DFT results

[DFT (PBEsol)] B6NP5 in Pmm2, #25, +3% (001) biaxial strain, out-of-plane dimension fixed: conduction-band effective mass = 0.43 m_e
[hybrid DFT (HSE06)] wakefieldite (YVO4), +2% biaxial strain parallel to (100): conduction-band effective mass = 1.11 m_e
[hybrid DFT (HSE06)] Ga2Al4P3Sb3 in P-4m2, #115: conduction-band effective mass = 0.19 m_e
[DFT (r2SCAN)] ordered In0.5Ga0.5P in P3m1, #156, +1.5% biaxial strain parallel to (0001): conduction-band effective mass = 0.18 m_e; vs experiment: In0.5Ga0.5P (alloy, F-43m): electron mass 0.092 m_e (film, optically detected cyclotron resonance)
[DFT (r2SCAN)] K2NaSbO4 in I-4, #82: conduction-band effective mass = 0.48 m_e
[DFT (PBEsol)] alpha-Na2UO4, strained +4.5% in shear between [010] and [100] (remark: doubtful): conduction-band effective mass = 8.89 m_e
[DFT (PBEsol)] Cs4Li2PBi in Amm2: conduction-band effective mass = 0.17 m_e
[r2SCAN+rVV10] SrMgS2O8 in R-3: conduction-band effective mass = 0.48 m_e